Task: estimate the GGA-PBEsol result for Pt₂RuTiSi₅ [P3m1, no. 156].
Answer: mean atomic volume 15.8 A^3/atom

Q: What does HSE06 hybrid DFT give for Ag₂LuMg [P4/mmm, no. 123]?
A: The mean atomic volume is 20.8 A^3/atom.

Q: What does mBEEF give for MgSiB₄ [P6/mmm, no. 191]?
A: The mean atomic volume is 8.9 A^3/atom.

Task: estimate the HSE06 hybrid DFT result for Al₃PO₇ [R3m, no. 160].
Answer: mean atomic volume 10.1 A^3/atom

Task: estimate the r2SCAN meta-GGA result for PdZr [P4/nmm, no. 129].
Answer: mean atomic volume 18.7 A^3/atom

Q: What does r2SCAN-L give for GaCoNiRu [F-43m, no. 216]?
A: The mean atomic volume is 12.3 A^3/atom.

Task: estimate the HSE06 hybrid DFT result for Ag3TlZrS4 [P-43m] (+0.5% biaxial strain in the (001) plane).
Answer: mean atomic volume 28.1 A^3/atom

Q: What does GGA-PBEsol give for La4TiPS2 [P2/m]?
A: The mean atomic volume is 26.3 A^3/atom.

Q: What does HSE06 hybrid DFT give for In₃Cu₄Ni₄Pd [P3m1, no. 156] (at 3 GPa)?
A: The mean atomic volume is 13.5 A^3/atom.

Q: What does HSE06 hybrid DFT give for BiCuRb₂Cs₃Sb [R3m, no. 160] (at 2 GPa)?
A: The mean atomic volume is 39.2 A^3/atom.

Q: What does BEEF-vdW give for BiMnRb [P4/nmm, no. 129]?
A: The mean atomic volume is 35.4 A^3/atom.

Task: estimate the GGA-PBEsol result for Ti2CoPd [P4/mmm].
Answer: mean atomic volume 13.8 A^3/atom

Experimentally, Sn2Nb (Fddd) has a volume of 22.19 Å³/atom (diffraction).
Q: What does GGA-PBEsol give for Sn₂Nb [Fddd, no. 70]?
A: The mean atomic volume is 21.9 A^3/atom.

Q: What does GAM give for Hg₂CdS₂Se [R3m, no. 160] (-0.75% biaxial strain in the (0001) plane)?
A: The mean atomic volume is 29.0 A^3/atom.

Q: What does GGA-PBEsol give for Sn₂AgSb [Imma, no. 74]?
A: The mean atomic volume is 25.5 A^3/atom.

Task: estimate the r2SCAN meta-GGA result for Ti5Cu3 [P4/mmm].
Answer: mean atomic volume 15.0 A^3/atom